crystal & symmetry & case & theory & result & lab value \\
\hline
Li2 Nb2 O7 Sr1 & I4/mmm & uniaxial strain ε = +1% along [001] & DFT (PBE) & lattice constant a 3.972 Å; lattice constant c 18.51 Å; density 4.542 g/cm³; mean distance to the nearest neighbour 2.047 Å; shortest distance from Li to its first shell of neighbours 2.081 Å; longest distance from Li to its first shell of neighbours 2.081 Å & unstrained Li2 Nb2 O7 Sr1 (I4/mmm): a = 3.958, c = 18.011 Å (diffraction) \\
Sn3Se4Te2 & P-3m1 & +1% biaxial strain in the (0001) plane & PBE+D3(BJ) & lattice constant a 3.942 Å; lattice constant c 18.11 Å; density 6.318 g/cm³; mean distance to the nearest neighbour 2.819 Å; shortest distance from Sn to its first shell of neighbours 2.756 Å; longest distance from Sn to its first shell of neighbours 2.934 Å & - \\
InSnTe2 & P4/mmm & +0.5% biaxial strain in the (001) plane & DFT (r2SCAN) & lattice constant a 4.488 Å; lattice constant c 6.270 Å; density 6.427 g/cm³; mean distance to the nearest neighbour 3.135 Å; shortest distance from Te to its first shell of neighbours 3.135 Å; longest distance from Te to its first shell of neighbours 3.173 Å & - \\
Mg3Cd3Zn2S8 & C2/m & at 4.5 GPa & DFT (PBE) & lattice constant a 24.22 Å; lattice constant b 3.682 Å; lattice constant c 6.383 Å; density 4.671 g/cm³; mean distance to the nearest neighbour 2.572 Å; shortest distance from Zn to its first shell of neighbours 2.520 Å & - \\
Ni2 Pd1 Sn1 & Fm-3m & - & DFT (PBEsol) & lattice constant a 6.009 Å; density 10.48 g/cm³; mean distance to the nearest neighbour 2.602 Å & - \\
CoNi2GeAl2 & P4mm & - & DFT (PBE) & lattice constant a 2.907 Å; lattice constant c 8.672 Å; density 6.864 g/cm³; mean distance to the nearest neighbour 2.498 Å; shortest distance from Ni to its first shell of neighbours 2.505 Å; longest distance from Ni to its first shell of neighbours 2.916 Å & - \\
CsCl-type NiMn & - & - & DFT (PBEsol) & lattice constant a 2.871 Å; density 7.978 g/cm³; mean distance to the nearest neighbour 2.486 Å; shortest distance from Mn to its first shell of neighbours 2.486 Å; longest distance from Mn to its first shell of neighbours 2.486 Å & a = 2.98 Å (diffraction) \\
Ge1 Mn1 Tm1 & Pnma & - & DFT (PBE) & lattice constant a 6.936 Å; lattice constant b 4.089 Å; lattice constant c 7.904 Å & a = 6.949, b = 4.056, c = 8.066 Å (diffraction, on the paper's own axes) \\
Al2 C3 Zr5 & R-3m & uniaxial strain ε = -0.8% along [0001] & DFT (PBEsol) & lattice constant a 3.308 Å; lattice constant c 51.02 Å; density 5.626 g/cm³; mean distance to the nearest neighbour 2.421 Å; shortest distance from C to its first shell of neighbours 2.240 Å; longest distance from C to its first shell of neighbours 2.366 Å & - \\
Fe1 Ru1 & Cmmm & at a pressure of 12 GPa & DFT (PBE) & lattice constant a 2.805 Å; lattice constant b 4.293 Å; lattice constant c 4.166 Å; density 10.39 g/cm³; mean distance to the nearest neighbour 2.511 Å; shortest distance from Fe to its first shell of neighbours 2.511 Å & - \\
Cd3 Pb1 Se4 & Cm & +2.4% biaxial strain parallel to (100) & DFT (LDA) & lattice constant a 14.96 Å; lattice constant b 4.441 Å; lattice constant c 7.147 Å; density 6.343 g/cm³; mean distance to the nearest neighbour 2.650 Å; shortest distance from Cd to its first shell of neighbours 2.591 Å & - \\
Ge1 Pd2 Pt2 Si1 & Cm & uniaxial strain ε = +1.2% along [010] & DFT (r2SCAN) & lattice constant a 7.228 Å; lattice constant b 4.003 Å; lattice constant c 13.34 Å; density 12.18 g/cm³; mean distance to the nearest neighbour 2.450 Å; shortest distance from Pd to its first shell of neighbours 2.418 Å & - \\